First-principles data

trigonal AgAl5 [P3m1], neutral B at an interstitial site (B_i), 48-atom cell, Al-rich by rev-vdW-DF2 (remark: doubtful: it includes the strain energy of another functional's geometry) => defect formation enthalpy ΔHf 1.02 eV
Zr2TiVN4 [R3m], (11-20) surface, 7.7 Å film by PBEsol => DOS within ~0.2 eV of EF 0.545 states/eV per atom
monoclinic FePt2Ni6(001) slab [C2/m], 7.2 Å film by r2SCAN => surface energy per unit area 2.31 J m-2
UCoGa [P-62m] by LDA => DOS within ~0.4 eV of EF 1.654 states/eV per atom, DOS spin polarization near EF 26.72 %, highest spin moment of any atom 0.836 μB
tetragonal TaVMo6 [P4/mmm], substitutional Sc on the Ta site (Sc_Ta), 1 in 4 by r2SCAN => substitutional energy 1.01 eV
cubic ScCoPdAl [F-43m] by SevenNet-l3i5 (machine-learned potential) => bulk modulus K 146 GPa
CaSn2 [R-3m] by HSE06 => DOS within ~0.4 eV of EF 0.155 states/eV per atom
tetragonal LaNiSiN [P4/nmm] by LDA => DOS within ~0.2 eV of EF 0.479 states/eV per atom
monoclinic RbVOBr4 [C2], neutral interstitial Br (Br_i), 28-atom cell by HSE06+D3(BJ) (remark: doubtful: differences from other cells or methods may come from unequal k-meshes, smearings or other settings) => highest spin moment of any atom 0.765 μB
triclinic CdZn7S6Se2 [P1], substitutional As on the Se site (As_Se) (next to 4 Zn), 1 in 4 by LDA => computed maximum gap around the Fermi energy 0.931 eV, computed HOMO-LUMO gap 0.000 eV
trigonal RbKZn2P2 [P-3m1] by PBEsol => lowest zone-center optical phonon frequency (negative if imaginary) 56.61 cm-1
rock-salt MnN [Fm-3m] by SCAN+rVV10 (remark: not the ground state) => DOS within ~0.4 eV of EF 0.399 states/eV per atom, DOS spin polarization near EF 40.39 %, highest spin moment of any atom 3.578 μB [measured: MnN (theta-MnN, tetragonally distorted NaCl type, I4/mmm): ordered moment = 3.3 μB (for Mn, 300 K, neutron powder diffraction)]